Simulation summary

## Mg2ZnO3 (Pnma)
r2SCAN+rVV10 results
atomic volume: 9.3 Å³ per atom

## LiHf2N3 (P63/mmc)
r2SCAN results
heat of formation: -1.63 eV atom⁻¹

## MgZn8P2Se6 (Imm2)
a fit to the RPA's screening (on r2SCAN's bands) results
inverse screening length μ: 1.22 Å⁻¹

## CuInSi2P4 (I-4), (110)-oriented surface
r2SCAN results
γ_surf: 1.11 J/m2

## BaGe(BO3)2 (R-3c)
r2SCAN+rVV10 results
crystallographic density Dx: 4.69 g cm⁻³
energy relative to competing phases: 19 meV/atom
atomization energy per atom: 6.19 eV atom⁻¹

## La3TaN4 (C2/m)
PBEsol results
atomic volume: 15.2 Å³ per atom

## kyanite-type Al2GeO5
an optimally tuned hybrid (PBE-based, with a spin-orbit correction) results
excess of the minimum direct energy gap over Eg as predicted by the optimally tuned hybrid: 0.06 eV

## TaFeSi2 (Pbam), (110)-oriented surface
r2SCAN results
γ_surf: 2.15 J/m2

## Zr3Ta2N6 (R-3m), (0001)-oriented surface
r2SCAN results
γ_surf: 0.06 J/m2

## Ba5BiMo4O8F21 (P1)
HSE06 results
theoretical band gap: 4.71 eV

## Sc2OsSi2 (C2/m)
r2SCAN results
magnetic moment per atom: 0.00 μB/atom

## rock-salt manganese mononitride
r2SCAN results
energy relative to competing phases: -98 meV/atom
density of states at the Fermi level: 0.31 per eV per atom

## MnFeRh2 (Fm-3m), (331) surface
r2SCAN results
γ_surf: 2.39 J/m2

## Ta18Nb8HgBi4 (P4/mmm)
r2SCAN results
magnetic moment per atom: 0.00 μB/atom

## MgCuP (F-43m)
r2SCAN+rVV10 results
heat of formation: -0.45 eV atom⁻¹

## Sm2Ta2O7Cl2 (C2/m)
r2SCAN results
shear modulus G: 64 GPa
Young's modulus: 167 GPa

## Ge3Te5 (P-3m1), (10-14)-oriented surface
r2SCAN results
γ_surf: 0.11 J/m2

## SnF3 (R-3)
DD-RSH-CAM with spin-orbit coupling results
theoretical DD-RSH-CAM minimum direct gap minus fundamental gap: 0.28 eV

## rock-salt vanadium carbide (Fm-3m)
PBEsol results
heat of formation: -0.52 eV atom⁻¹
experiment: formation enthalpy = -101.9 kJ/mol (NaCl type)

## PbZn3S4 (I-42m)
r2SCAN+rVV10 results
atomic volume: 22.5 Å³ per atom

## BaHf3TiV7O24 (P1)
HSE06 results
heat of formation: -2.89 eV atom⁻¹

## YbCu2 (Fd-3m)
r2SCAN+U results
energy of the trivalent state relative to the divalent state: 0.27 eV per ion
volume reduction of the trivalent state relative to the divalent state: 4.3 %

## Hg32Be7TcSe40 (P-4)
r2SCAN+rVV10 results
heat of formation: -0.32 eV atom⁻¹

## La11AgNb4O28 (P1)
HSE06 results
theoretical band gap: 2.53 eV

## Fe16Ag2Ga5Te4 (P4/mmm)
r2SCAN results
crystallographic density Dx: 7.64 g cm⁻³
energy relative to competing phases: 211 meV/atom
atomization energy per atom: 3.79 eV atom⁻¹
density of states at the Fermi level: 0.46 per eV per atom

## TlAlO2 (R32)
HSE06 results
theoretical band gap: 3.41 eV

## Ir2Cu3Ge2 (Ibam), (010)-oriented surface
r2SCAN results
γ_surf: 1.06 J/m2

## Ga3AlO6 (R3)
HSE06 results
theoretical lowest direct bandgap: 5.45 eV
theoretical band-gap energy (incl. SOC): 5.26 eV
experiment: Al0.5Ga1.5O3 (alloy, monoclinic beta, C2/m): band gap = 5.15 eV (film, XPS energy loss onset)

## Sr2MnTiO6 (P6_3/mmc)
r2SCAN results
magnetic moment per atom: 0.00 μB/atom

## HfPd5Sb2 (I4/mmm)
r2SCAN results
atomic volume: 20.2 Å³ per atom

## SrH2Te2O8 (P21/c)
HSE06 results
theoretical lowest direct bandgap: 4.27 eV

## Ti5C4O2 (C2/m)
r2SCAN results
crystallographic density Dx: 4.50 g cm⁻³
energy relative to competing phases: 153 meV/atom
atomization energy per atom: 6.91 eV atom⁻¹
density of states at the Fermi level: 0.08 per eV per atom